Computed values

* Ni₇Pd₂Fe₂Mn in P-4m2, tetragonal: r2SCAN+rVV10 density of states within about 0.4 eV of the Fermi energy 0.543 states/eV per atom, degree of spin polarisation around EF -48.44 %, max. atomic spin moment ms 3.877 Bohr magnetons
* Cu₃Mg₃Ca in P6₃/m, hexagonal, (0001)-oriented surface, 6.3 Å film: SevenNet-0 (machine-learned potential) surface energy per unit area 0.7 J m-2
* LaTlInBiSe4 in P2/m: PBEsol0 calculated energy gap 1.1 eV
* Ag6InAl in P4/mmm, Cd substituting for Ag (next to 8 Ag, 2 Al and 2 In), 1 in 24: SevenNet-0 (machine-learned potential) substitution energy E_sub 0.0 eV
* Mg2IrZn2 in C2/c, (001) surface, 9.9 Å film: r2SCAN density of states within about 0.2 eV of the Fermi energy 0.317 states/eV per atom
* NbW3S7Se in P3m1, neutral W vacancy (site 1 of 3), 36-atom cell, from the pure elements: r2SCAN+D3(BJ) formation energy 5.6 eV
* AlB2N2P in P3m1: r2SCAN+rVV10 (remark: doubtful: the k-mesh, or the interpolation on it, may be too coarse) density of states within about 0.4 eV of the Fermi energy 0.060 states/eV per atom
* Al₂Ir in P31m, trigonal, Sn_Al (13-fold site), 1 in 36: r2SCAN+D3(BJ)+SOC (remark: doubtful: it includes the strain energy of another functional's geometry) substitution energy E_sub 1.5 eV
* Y₂SrTe₄ in P2/m, monoclinic, Hᵢ⁰, 28-atom cell, from the pure elements: PBEsol formation energy 1.2 eV
* CuMoO4 in Cmcm: r2SCAN (remark: doubtful) hole effective mass mh* harmonically averaged over directions 5.411 m0
* LuOBr in R-3m, rhombohedral, atomically thin sheet, 1 layer: optB88-vdW E_vac − E_CBM 3.7 eV
* TcCa₂LiH₆ in Fm-3m, cubic, Mo_Tc, 1 in 4: HSE06 (remark: doubtful) calculated largest energy gap near the Fermi level 1.367 eV
* Se in Pm-3m, cubic, (111)-oriented surface, 6.4 Å film: r2SCAN+D3(BJ)-ATM (remark: doubtful) E_vac − EF 5.1 eV [measured: Se (gray, P3121): work function = 5.9 eV (listed as electronic, not thermal, work function)]
* Hf2CSn in R-3m, Y substituting for Hf, 1 in 14: HSE06 density of states within about 0.4 eV of the Fermi energy 0.346 states/eV per atom
* HfSeTe in P-3m1, sheet, 1 layer: rev-vdW-DF2 (remark: doubtful) E_vac − EF 4.9 eV
* Zr2VN3 in Immm, (010) surface, 8.9 Å film: PBEsol E_vac − EF 2.6 eV
* Sc₂Y₃ in C2/c, monoclinic, (001)-oriented surface, 8.3 Å film: r2SCAN calculated energy gap 0.0 eV
* Ni₂CoIr₁₂ in I4/m, tetragonal: r2SCAN total magnetic moment per atom 0.3 μ_B/atom
* zinc-blende SiGe in F-43m, Nb substituting for Si, 1 in 27: r2SCAN+rVV10 net spin magnetic moment per cell 1 Bohr magnetons, max. atomic spin moment ms 0.676 Bohr magnetons
* Fr2KCdF6 in I4/m, Br substituting for F (site 1 of 2), 1 in 18: PBEsol substitution energy E_sub 2.1 eV
* Zn₄PtMg₅ in P4/mmm, tetragonal, v_Zn⁰ (8-fold site), 40-atom cell, from the pure elements: HSE06 (remark: doubtful: it includes the strain energy of another functional's geometry) formation energy 0.3 eV
* Cu₂Ag₂TeO₆ in C2/m, monoclinic: r2SCAN (remark: not the ground state) formation energy -0.7 eV atom⁻¹
* AlLaGeO₅ in C2/c, monoclinic: PBEsol calculated largest energy gap near the Fermi level 3.637 eV, calculated gap between the highest occupied and lowest unoccupied levels 3.637 eV
* Y2ZrP3 in I4/mmm, (100) surface, 7.7 Å film: PET-OMat-S (machine-learned potential) surface energy per unit area 1.4 J m-2
* AuIn₃Sn₂S₈ in R3m, rhombohedral, v_Sn⁰ (4-fold site), 28-atom cell: r2SCAN mean outward relaxation of the nearest neighbours around the defect -0.024 Å, largest atomic shift in the host crystal 0.314 Å
* CuInTe2 in I-42d: mBEEF calculated largest energy gap near the Fermi level 0.330 eV, calculated gap between the highest occupied and lowest unoccupied levels 0.330 eV [measured: band gap = 0.95 eV]
* BiZnSrSb in I4/mmm, tetragonal, (100)-oriented surface, 6.7 Å film: HISS+SOC E_vac − EF 3.8 eV
* ZrBr₂I₂ in C2/c, monoclinic: HSE06+D3 cell volume per atom 39 Å3/atom
* ScLa₃O₆ in Amm2, orthorhombic, v_La⁰ (site 2 of 2), 30-atom cell: optB86b-vdW calculated largest energy gap near the Fermi level 3.140 eV, calculated gap between the highest occupied and lowest unoccupied levels 0.000 eV
* Zn₃Hg₂Se₂STe₂ in Cm, monoclinic: r2SCAN calculated energy gap 0.4 eV
* Zr₂HfS₅Te in P1, triclinic: rev-vdW-DF2 hole effective mass mh* harmonically averaged over directions 0.401 m0, E_mix (ref. Hf₃S₅Te and Zr₃S₅Te, both R3) 0.245 meV/atom
* Ti₄MgO₈ in I-4m2, tetragonal, Tiᵢ⁰, 26-atom cell, from the pure elements: vdW-DF2 (remark: doubtful: it includes the strain energy of another functional's geometry) formation energy -1.1 eV